DFT results

Q: What does HSE06 give for monoclinic Cs<sub>3</sub>Te<sub>6</sub>U<sub>2</sub>Y (C2/m)?
A: The calculated band gap is 1.15 eV.

Q: What does r2SCAN give for tetragonal CaSiSr (P4/nmm)?
A: The electron effective mass m* is 0.61 mₑ.

Task: estimate the r2SCAN+rVV10 result for CaSb2 (P21/m).
Answer: modulus of rigidity 22.4 GPa, modulus of elasticity 56.1 GPa, Poisson's ratio ν 0.25, ρ 5.47 g cm⁻³, bulk modulus (K) 36.0 GPa and universal elastic anisotropy (A<sub>U</sub>) 1.2
In the lab, it shows a bulk modulus of 34.7 GPa (powder, synchrotron X-ray diffraction in a diamond anvil cell).

Task: estimate the r2SCAN result for Y8MnIn3 (P63mc).
Answer: mean Y Bader volume 20.6 Å3, mean Mn Bader volume 40.5 Å3 and mean In Bader volume 44.4 Å3

Q: What does r2SCAN give for monoclinic B<sub>2</sub>Na<sub>2</sub>O<sub>6</sub>Ti (C2/m)?
A: The principal EFG component V<sub>zz</sub> at the Na site is 0.43 ×10²¹ V/m², the sodium electric field gradient (EFG) asymmetry parameter is 0.48, the abs(C<sub>Q</sub>) for Na is 1.08 MHz, the highest Na NQR frequency is 0.558 MHz, the principal EFG component V<sub>zz</sub> at the Ti site is -2.21 ×10²¹ V/m² and the titanium electric field gradient (EFG) asymmetry parameter is 0.03.

Q: What does r2SCAN+rVV10 give for triclinic C<sub>9</sub>H<sub>10</sub>CuN<sub>6</sub>O (P-1)?
A: The ΔE<sub>f</sub> is -0.01 eV per atom.

Q: What does r2SCAN give for tetragonal ordered LaGa<sub>1.5</sub>Al<sub>2.5</sub> (P-4m2) (remark: metallic, and in good metals electrons carry most of the heat)?
A: The B/G is 2.54, the longitudinal acoustic velocity is 4.75 km/s, the shear-wave speed c<sub>s</sub> is 2.42 km/s, the mean sound speed is 2.71 km/s, the Debye temp. is 293 K and the minimum lattice thermal conductivity is 0.71 W/m·K.

Q: What does r2SCAN+rVV10 give for triclinic C<sub>12</sub>H<sub>12</sub>Cl<sub>2</sub>CuN<sub>4</sub>O<sub>10</sub> (P-1)?
A: The total magnetic moment per atom is 0.02 Bohr magnetons per atom.

Task: estimate the r2SCAN result for monoclinic AgCsF<sub>6</sub>Ir (C2).
Answer: calculated minimum direct band gap 0.57 eV

Task: estimate the r2SCAN result for tetragonal AlCrMn (I4mm).
Answer: relative change in magnetic moment per unit volumetric strain, (dM/M)/(dV/V) 1.16 and bulk modulus (K) 85.1 GPa

Q: What does r2SCAN give for tetragonal AsMn<sub>2</sub> (P4/nmm)?
A: The ρλ product along the least favorable axis is 50.9 ×10⁻¹⁶ Ω m².

Q: What does HSE06 give for FrIn5S8 (C2/m)?
A: The calculated minimum direct band gap is 2.32 eV, the calculated energy gap including spin-orbit interaction is 2.26 eV and the calculated smallest same-k valence-to-conduction gap with SOC is 2.32 eV.